Computed values

| Compound | Symmetry | Method | Cell volume per atom [Å³ per atom] | experiment |
|---|---|---|---|---|
| α-manganese(II) sulfide | Fm-3m, cubic | r2SCANh | 18 | volume = 17.82 Å³/atom (diffraction) |
| Li2ZnGeO4 (lithium zinc germanate) | Pmn21, orthorhombic | r²SCAN | 11 | - |